Crystal, Space group, Case, Method, Remark, Result, experimental value
YNi3, C2/m, "point defect Ta_Y (16-fold site), 1/9 substitution", HSE, "doubtful: the cells may be in different spin or electronic states, so their differences needn't come from the stated change", ΔE_sub 2.6 eV, -
KInSe, Cmcm, "(110) surface, 11.8 Å film", WC, -, electron affinity (EA) 3.6 eV, -
Pd5Al3, Pbam, "point defect Pt_Pd (next to 5 Al and 7 Pd), 1/20 substitution", rMS-RPBEl, -, DOS near EF (about ±0.4 eV) 0.323 states/eV per atom, -
chalcopyrite lithium aluminum telluride, -, "point defect Co_Al, 1/10 substitution", r2SCAN+rVV10, -, net spin magnetization integrated over the cell 4 μB; largest on-site spin moment 2.491 μB, -
LaCrF6, Fm-3m, "point defect Cl_F, 1/24 substitution", PBEsol+U, -, calculated widest DOS gap near the Fermi level EF 3.435 eV; calculated E_LUMO − E_HOMO 3.435 eV, -
In3Ga2Te5, C2/m, -, HSE, -, DOS near EF (about ±0.4 eV) 0.368 states/eV per atom, -
Sr2Zn3Al4Si, P-4m2, "neutral point defect Si_i, 30-site supercell, all Δμ = 0 relative to the elemental phases", WC, doubtful: it includes the strain energy of another functional's geometry, E_form 2.4 eV, -
Ti3VN4, Pm-3m, -, r²SCAN, "doubtful: the cells may be in different spin or electronic states, so their differences needn't come from the stated change", bulk modulus B0 283 GPa, -
Co2Ni3Cu2, Cm, -, HSE, -, DOS near EF (about ±0.4 eV) 0.308 states/eV per atom; largest on-site spin moment 2.298 μB, -
Ti3MoIr(001), Cmcm, 6.6 Å thick film, HSE, -, calculated E_gap 0.0 eV, -
Sr2PdIn2Sn4, I4/mmm, "neutral point defect Pd_i, 36-atom supercell", DFT-LDA, -, DOS near EF (about ±0.4 eV) 0.476 states/eV per atom, -
ScZrN2, P4/mmm, -, PET-OMat-S (machine-learned potential), -, mean atomic volume 12 Å³ per atom, -
Mg3Y2Au4(10-10), P-3m1, 12.3 Å thick film, r²SCAN, doubtful: the cell's symmetry or starting geometry may have kept it from a lower structure, mean nearest-neighbour distance 2.786 Å; extent of the slab's atomic coordinates along the surface normal 10.71 Å; shortest interatomic contact 2.698 Å, -
MoFeRhNi, I-4m2, -, PET-OMat-S (machine-learned potential), -, lowest zone-center optical phonon frequency (negative if imaginary) 169.3 cm^-1, -
Nb3HfV2GeSi2, Amm2, -, PBEsol+DMFT, -, largest long-lived d-shell local moment in the paramagnetic state 0.691 μB; largest equal-time local magnetic moment of any d shell 1.990 μB; effective mass enhancement 1.452, -
Ti6Ga2C, P-62m, -, HSE12s, -, DOS near EF (about ±0.4 eV) 0.486 states/eV per atom, -
CuGaAl, P4/nmm, -, GGA-PBEsol, without LO-TO splitting, highest-frequency Γ mode without LO–TO splitting 311 cm^-1, -
Cu3VS4, I-42m, "Ti substituting for V, 1 in 4", BLYP, -, calculated E_LUMO − E_HOMO 0.000 eV, -
MgSnAt4, -, "neutral point defect V_At (next to 1 Mg and 2 Sn) in a sheet, 36-site supercell, all Δμ = 0 relative to the elemental phases", rMS-RPBEl, doubtful: it includes the strain energy of another functional's geometry, E_form 2.2 eV, -
Mg2CdTe3(010), Cc, 20.5 Å thick film, HISS, -, electron affinity (EA) 3.4 eV, -
HgSbAs, P3m1, "point defect Bi_Sb, 1/9 substitution", GGA-PBEsol, -, unit-cell parameter a 3.972 Å; lattice parameter c 5.526 Å; mean distance between the dopant and its 6 nearest neighbours 2.987 Å; relative change in mean atomic volume 0.758 %, -
ZnPS3, R-3, -, HSE06+D3(BJ), -, calculated widest DOS gap near the Fermi level EF 3.324 eV; calculated E_LUMO − E_HOMO 3.324 eV, ZnPS3 (C2/m): band gap 3.4 eV
Na2Li2SrP2, R-3m, "(11-20) surface, 6.6 Å film", HSE12s, -, calculated E_gap 1.2 eV, -
Ge8Si5C3, Cm, "neutral point defect Ge_C (site 1 of 3), 48-atom supercell", GFN1-xTB (tight binding), -, DOS near EF (about ±0.4 eV) 0.158 states/eV per atom, -
VMo4Si3(101), I4/mcm, 6.4 Å thick film, GGA-PBEsol, -, DOS near EF (about ±0.2 eV) 0.855 states/eV per atom, -
InGa4NAs4, Cm, -, r²SCAN, -, unit-cell parameter a 12.87 Å; b lattice parameter 3.915 Å; lattice parameter c 9.615 Å, -
CuTiZrS4, Imma, "neutral point defect V_Ti, 28-atom supercell", r2SCAN+D3(BJ)-ATM, "doubtful: the average over energy may be far from the value at the Fermi level itself, and can even change the other way", DOS near EF (about ±0.4 eV) 0.186 states/eV per atom, -
Hf2Ti3MoSi4, Pm, -, DFT-LDA, -, DOS near EF (about ±0.4 eV) 0.534 states/eV per atom, -
Co2Pt, -, "(110) film, about 7 Å thick ({100} on the underlying cubic axes), with Fe for the outermost Co", GGA-PBEsol, -, mean nearest-neighbour distance 2.452 Å; vertical distance between the top and bottom atoms 5.683 Å; nearest-neighbor distance between a substituted site and the rest of the film 2.389 Å, -
PdAu2In, I-4m2, -, r²SCAN, -, mean atomic volume 17 Å³ per atom, -
B4As3P, P-43m, -, r²SCAN, -, bulk modulus B0 149 GPa, -
Cd3Zn2Te4Se, Cm, -, r²SCAN, -, bulk modulus B0 45 GPa, -